First-principles data

Crystal, Space group, Case, Method, Remark, Result, observed
B1 magnesium monoxide, -, -, RPBE, -, longitudinal sound speed 9.19 km/s; speed of sound (shear) 5.69 km/s; Debye temperature T_D 863 K, "longitudinal speed of sound 9.65 km/s (295 K, Voigt-Reuss-Hill average of measured elastic constants), transverse speed of sound 6.049 km/s (rock salt, 300 K, Hill average from single-crystal constants, ultrasonic pulse), Debye temperature 936 K (periclase, from elastic constants, from room-temperature mean sound velocity)"
rock-salt argentous fluoride, Fm-3m, -, r²SCAN+D3, -, E_form -1.12 eV per atom, "formation enthalpy -205 kJ/mol (at 298 K, from a thermochemical table)"
berndtite (stannic sulfide), P-3m1, -, HSEsol, "of the electrons alone, at long wavelengths", index of refraction 2.45; birefringence δ 0.596, "refractive index 2.85 (at 589 nm, middle principal value), size of the birefringence 0.69 (CdI2 type, single crystal, at 690 nm)"
cubic zinc telluride, -, lattice parameters and atomic positions from r2SCAN+rVV10, "r²SCAN+rVV10 with independent particles and HSE06's gap, where absorption reaches 1 per μm", -, calculated optical gap 2.36 eV, band gap 2.3 eV (zincblende)
inverse spinel magnesium ferrite, Imma, -, vdW-DF3-opt2, -, calculated VBM–CBM gap 0.00 eV, -
lithium metagermanate, Cmc21, -, LAK, -, E_form -2.15 eV per atom, -
tetragonal CsPb2Br5, I4/mcm, -, "r²SCAN+D4, Reuss's bound, as under hydrostatic pressure", -, bulk modulus B 15 GPa, "bulk modulus 11.5 GPa (tetragonal layered, high-pressure diffraction)"
CeB4, P4/mbm, on the r2SCAN structure, RPA, -, E_form -0.64 eV per atom, -